crystal, symmetry, case, expt., theory, remark, result
CaCo2ZrO6, #155, at a pressure of 1.5 GPa, -, MACE-MPA-0 (machine-learned potential), -, average volume per atom 10.4 Å^3/atom
Fe5Si3, #193, -3.6% isotropic strain within the (0001) plane, "unstrained Fe5Si3 (D8_8 (Mn5Si3 type), P63/mcm): saturation moment per atom 0.606 μB (0 K)", r²SCAN, -, magnetization M 1.01 μB/atom
RbCaInP2, #115, -2.4% isotropic strain within the (001) plane, -, GGA-PBEsol, -, average volume per atom 32.1 Å^3/atom
TaVCN, #25, under uniaxial strain of -1.5% in the [100] direction, -, GGA-PBE, -, DOS near E_F (about ±0.2 eV) 0.670 states/eV per atom; strain energy per atom 5.324 meV per atom; applied uniaxial stress (σ > 0 for tension) -11.25 GPa
Pb2ZrSnO6, #38, -2.25% isotropic strain within the (100) plane, -, GGA-PBE, -, CBM effective mass 0.29 m_e
Cu2InScO4, #10, -, -, LDA, -, bulk modulus B_0 152 GPa
NaCl-type TiB, -, -, -, GGA-PBE, -, DOS near E_F (about ±0.2 eV) 0.613 states/eV per atom; mean carrier speed at the Fermi energy 5.687 10⁵ m/s
HfSnS2Se2, #156, +1% isotropic strain within the (0001) plane, -, LDA, -, calculated minimum direct energy gap 0.763 eV
rock-salt GaN, -, -, "GaN (hexagonal): band gap 3.4 eV (298 K, direct, approximate)", HSE06, -, calculated electronic band gap 1.87 eV
TaNb2W3, #6, -, -, LDA, -, DOS near E_F (about ±0.4 eV) 0.694 states/eV per atom
WMoS4, P-3m1, -3% biaxial strain in the (0001) plane, -, CHGNet 0.3.0+D3(BJ) (machine-learned potential), -, average volume per atom 17.0 Å^3/atom
ThRh2Si2, I4/mmm, +1.2% biaxial strain in the (100) plane, -, r²SCAN, -, average volume per atom 17.3 Å^3/atom
Li2NiTiS4, #10, under uniaxial strain of -1% in the [001] direction, -, GGA-PBEsol, -, DOS near E_F (about ±0.2 eV) 0.542 states/eV per atom; DOS spin polarization near E_F -12.38 %; largest on-site spin moment 0.322 Bohr magnetons; strain energy per atom 0.366 meV per atom; applied uniaxial stress (σ > 0 for tension) -0.475 GPa
body-centered cubic Nb, -, -, volume 18.07 Å³/atom (diffraction), GGA-PBEsol, -, average volume per atom 17.5 Å^3/atom
RbGaTe2, #194, -, -, GGA-PBEsol, without LO-TO splitting, highest-frequency Γ mode without LO–TO splitting 180 cm^-1
spinel MgSc2Se4, #227, -, "optical gap 2.3 eV (a weak edge, below a stronger one near 2.8 eV, at 295 K, from a Tauc plot of absorption, on a powder)", HSE06, -, calculated minimum direct energy gap 2.029 eV
Ni2AlFe, #123, -, -, revPBE, -, magnetization M 0.86 μB/atom
K3SbBi2O9, #123, -, -, PET-OMat-S (machine-learned potential), -, elastic modulus C44 54.64 GPa; Hill-averaged Poisson ratio 0.164; isotropic aggregate V_P 5.507 km/s; isotropic aggregate V_S 3.491 km/s; elastic-constant Debye temperature T_D 463.8 K
PbCdS2O6, Pm, +1% uniaxial strain along [001], -, GGA-PBEsol, -, strain energy per atom 0.080 meV per atom; applied uniaxial stress (σ > 0 for tension) 0.381 GPa
WN, #187, with the lattice vectors of TaN, -, LDA, -, DOS near E_F (about ±0.2 eV) 0.506 states/eV per atom; mean carrier speed at the Fermi energy 7.003 10⁵ m/s
In2AlN3, #44, under uniaxial strain of -3.6% in the [001] direction, -, GGA-PBEsol, -, strain energy per atom 5.546 meV per atom; applied uniaxial stress (σ > 0 for tension) -3.343 GPa
BaCuSeF, #129, -, -, WC, -, average volume per atom 19.9 Å^3/atom
Al3Cu, I4/mmm, -, -, GGA-PBEsol, -, DOS near E_F (about ±0.2 eV) 0.345 states/eV per atom; mean carrier speed at the Fermi energy 12.73 10⁵ m/s
Al2PAs, P-4m2, P-4m2 order with 67% unlike pairs, -, GGA-PBEsol, -, lattice parameter along the a axis 3.943 Å; c-axis lattice parameter 16.72 Å; D_calc 3.063 g/cm^3; mean nearest-neighbour distance 2.401 Å